Simulation summary

At the r2SCAN+rVV10 level, NaBF4 [I-4] shows a V/N of 11.3 Å³/atom. In the lab, NaBF4 (Cmcm) shows a volume of 12.11 Å³/atom (diffraction).
According to r2SCAN, from the optical spectrum, the barium germanide Ba4Ge [Pm-3m] has a ħω_p (Drude) of 1.29 eV.
At the r2SCAN level, intermetallic Sr2Ca2Hg [I4/mmm] shows a V/N of 40.8 Å³/atom.
According to r2SCAN, Pb(N3)Br [Pnma] has an electronic part of the relative permittivity (εel) of 5.20.